Computed values

| Formula | Symmetry | Theory | Average volume per atom [Å³/atom] | experiment |
|---|---|---|---|---|
| LaTiN2 | P4/nmm, No. 129 | r2SCAN meta-GGA | 14.4 | - |
| Sm2V2O7 | Fd-3m | r²SCAN+U | 11.9 | - |
| α-KAlH4 | - | r²SCAN+rVV10 | 14.7 | volume 16.02 Å³/atom (diffraction) |
| CoBe4Si | F-43m | r2SCAN meta-GGA | 8.3 | - |
| NaLi4F5 | Cmc2_1, No. 36 | r2SCAN meta-GGA | 10.8 | - |
| LaAgOS | P4/nmm, No. 129 | r2SCAN meta-GGA | 18.8 | volume 18.53 Å³/atom (diffraction) |
| MgTiRuS4 | Imma, No. 74 | r2SCAN meta-GGA | 18.7 | - |
| BeH2 | Cmce | rev-vdW-DF2 | 6.4 | BeH2 (Ibam): volume 8.09 Å³/atom (diffraction) |
| WO2F | P3121 | r2SCAN meta-GGA | 14.4 | - |
| Tl2NiMnO6 | R3, No. 146 | r²SCAN+U | 11.8 | - |
| BaLa6In | P4/mmm | r2SCAN meta-GGA | 37.3 | - |
| MnFeB3 | Cmcm | r2SCAN meta-GGA | 7.9 | - |
| Nb2V4O9 | Pbcn, No. 60 | r²SCAN+U | 11.1 | - |
| CsGaSb4 | Pnma, No. 62 | r²SCAN+rVV10 | 35.3 | - |
| Sc2Mg5N | R-3m, No. 166 | r2SCAN meta-GGA | 20.3 | - |
| NbNOF6 | P-1, No. 2 | r²SCAN+rVV10 | 13.2 | - |
| HfTiGe4 | F222, No. 22 | r2SCAN meta-GGA | 16.8 | - |
| Be15AlC8 | F-43m | r2SCAN meta-GGA | 7.1 | - |
| RuGaAl | P4/mmm | r2SCAN meta-GGA | 13.8 | - |
| Rb2Ge4O9 | P6_3/m, No. 176 | r²SCAN0 | 14.0 | Rb2Ge4O9 (P-3c1): volume 13.91 Å³/atom (295 K, diffraction) |
| GaV12O6 | R-3, No. 148 | GGA-PBEsol | 10.4 | - |
| Ag8Zn3Si2 | I-43m, No. 217 | r2SCAN meta-GGA | 16.4 | - |
| BeZnC | F-43m, No. 216 | r2SCAN meta-GGA | 9.2 | - |
| Rb7Th2Se8 | P-1, No. 2 | r2SCAN meta-GGA | 39.0 | - |